Calculated properties

r2SCAN predicts that tetragonal InSe in No. 139 has a length of lattice vector a of 4.174 Å, a lattice parameter c of 11.51 Å, a ρ of 6.419 g/cm3, a nearest-neighbor distance averaged over all atoms of 2.648 Å, a smallest first-neighbour distance of indium of 2.648 Å and a distance from indium to the furthest atom in its first coordination sphere of 2.965 Å. Measurements on InSe (rhombohedral, R3m) find a density of 5.53 g/cm³.
PET-OMat-S (machine-learned potential) predicts that tetragonal PdNiCo₁₀Mn₈ in No. 139 (under biaxial strain of -2.4% in the (001) plane) has a strain energy per atom of 9.800 meV per atom and an avg. in-plane stress (+ = tension) of -5.538 GPa.
r2SCAN predicts that cubic HfAg₂SO₆ in No. 225 (pressure: 10 GPa) has a calculated minimum direct band gap of 3.224 eV.
r2SCAN predicts that tetragonal YTeSe₂O in No. 129 (lattice parameters set to LaTeSe₂O values) has a DOS within ~0.2 eV of EF of 0.149 states/eV per atom.
r2SCAN gives YRuIn5 in P4/mmm a DOS within ~0.2 eV of EF of 0.381 states/eV per atom.
HISS gives cubic AuW₃ in No. 223 (under uniaxial strain of +0.8% in the [111] direction) an average volume per atom of 15.8 Å^3/atom.
r²SCAN+SOC gives triclinic RhPd₃La₄ in No. 2 a DOS within ~0.4 eV of EF of 0.685 states/eV per atom.
LDA predicts that monoclinic Ge₅Se₃Te₂ in No. 12 (pressure: 1.5 GPa) (remark: doubtful: the gap is so narrow that the bands may be crossed or inverted) has a calculated band gap Eg of 0.11 eV.
SevenNet-l3i5 (machine-learned potential) predicts that tetragonal HgPbSTe in No. 119 (remark: without LO-TO splitting) has a highest phonon wavenumber at q = 0 (without LO–TO splitting) of 137 cm⁻¹.
HSE06+D3(BJ) predicts that CdI2-type HfSe₂ has a calculated minimum direct band gap of 2.025 eV and an energy per atom referenced to the Pnma structure of -159.3 meV per atom. Experiment gives it a smallest direct gap of 2.02 eV (1T, reflectivity).
PET-OMAD-S+D3(BJ) (machine-learned potential) predicts that monoclinic Hf₄Se₅S₃ in No. 6 (Pm configuration, 54% heteroatomic pairs) has a formation energy of -1.45 eV atom⁻¹.
LDA predicts that trigonal MgSr₂Te₃ in No. 164 (P3m1 configuration, 17% heteroatomic pairs) (remark: doubtful: it includes the strain energy of another functional's geometry) has a total energy minus that of the P3̄m1 configuration in which 33% of pairs are unlike of 3.949 meV per atom.